Calculated properties

When Fe5Sn [P-3m1] is calculated with HSE06 hybrid DFT, the theoretical band gap is 0.00 eV.
We ran mBEEF on monoclinic Al2Cs2SSe3 [Pm] and found that its median energy of the optical transitions is 7.369 eV.
When Ir2Co2PdAl5 [C2/m] is calculated with r2SCAN meta-GGA (remark: doubtful: it includes the strain energy of another functional's geometry), the energy of formation is -0.82 eV per atom.
When monoclinic SSeZn2 [Cm] (uniaxial strain ε = +0.5% along [100]) is calculated with DFT-LDA, the mean electron mass is 0.13 electron masses.
When Al2Se5 [C2/m] (at 1.5 GPa) is calculated with r2SCAN+D3(BJ), the longest distance from Al to its first shell of neighbours is 2.434 Å and the change in volume is -5.790 %.
When orthorhombic AlCoPt [Pnma] is calculated with DFT (PBEsol) (remark: without LO-TO splitting), the top optical phonon is 329 cm⁻¹.
When AgGaSe2O8 [C2/m] (+3.6% uniaxial strain along [001]) is calculated with r2SCAN meta-GGA, the volume is 13.7 Å³ per atom.
We ran GLLB-SC on orthorhombic Li8O8PbSn [Amm2] and found that its theoretical band gap is 4.13 eV.
We ran MS1 on cubic IrSn2 [Fm-3m] and found that its volume is 21.2 Å³ per atom. In experiments on it, the volume is 21.22 Å³/atom (diffraction).
We ran SCAN0 on monoclinic Cs2LaO4Y [P2/m] and found that its onset of strong absorption (10 per μm) is 6.715 eV, its reflectance at 589 nm is 9.103 %, its refractive index at 589 nm is 1.864, its extinction coefficient at 589 nm is 0.000, its refractive index at 193 nm is 2.218 and its extinction coefficient at 193 nm is 0.126.
We ran PBEsol+DMFT on KNaMnH6 [I-4m2] and found that its largest lasting moment of a d shell in the paramagnet is 3.255 μB and its largest instantaneous moment of a d shell is 3.412 μB.
We ran N12 on monoclinic Li7Ni3 [C2/m] (lattice fixed to that of Pd7Ni3) and found that its density of states within about 0.2 eV of the Fermi level is 0.488 states/eV per atom.
When trigonal Al2FeHf4O [P-3m1] is calculated with SevenNet-0 (machine-learned potential), the bulk modulus is 131 GPa.
We ran HSE06+D3 on ferroelectric thiourea (CH4N2S) and found that its theoretical smallest direct gap is 4.614 eV.
When tetragonal Bi2Li2O2SSe [P4mm] is calculated with rev-vdW-DF2, the mean electron mass is 0.27 electron masses.
We ran HSE06 hybrid DFT on trigonal IrMo2O6 [P-3m1] (under 2.5 GPa) (remark: not the ground state) and found that its density of states within about 0.2 eV of the Fermi level is 0.114 states/eV per atom, its spin polarisation near the Fermi level is 7.96 % and its largest spin moment on one atom is 1.431 μB.
When Ag3Cu5 [P2/m] (+1.5% biaxial strain in the (001) plane) is calculated with r2SCAN meta-GGA, the lattice constant a is 5.512 Å, the lattice constant b is 2.773 Å, the lattice constant c is 7.290 Å, the density is 9.560 g/cm³, the mean distance to the nearest neighbour is 2.620 Å and the shortest distance from Ag to its first shell of neighbours is 2.603 Å.
We ran r2SCAN+SOC on rhombohedral BaP2Ti [R-3m] and found that its density of states within about 0.2 eV of the Fermi level is 0.220 states/eV per atom and its mean Fermi velocity is 4.862 10⁵ m/s.
We ran r2SCAN meta-GGA on monoclinic Ag3Ir2Ni [C2/m] and found that its volume is 14.9 Å³ per atom.
We ran mBEEF on monoclinic AsPSb2Si2Zn2 [C2] (ε_biax = +3% in the (001) plane) and found that its theoretical band gap is 0.64 eV.
When CuIn3P2Te2 [P-4m2] is calculated with DFT (PBEsol), the shear modulus (Hill average) is 25.12 GPa, the Young's modulus (Hill average) is 65.82 GPa, the elastic constant C11 is 95.32 GPa, the elastic constant C12 is 30.86 GPa, the elastic constant C13 is 46.75 GPa and the elastic constant C33 is 80.29 GPa.
When triclinic C8H28F6N2O4V2 [P-1] (under 2 GPa) is calculated with r2SCAN+D3(BJ), the volume is 7.8 Å³ per atom.
We ran DFT (PBEsol) on C15 Cr2Zr and found that its bulk modulus is 194 GPa. In the lab, Cr2Zr (Fd-3m) shows a bulk modulus of 162 GPa (C15).
We ran DFT (PBEsol) on orthorhombic Al5Ga3N8 [C222] (uniaxial strain ε = -1.5% along [100]) and found that its volume is 8.6 Å³ per atom.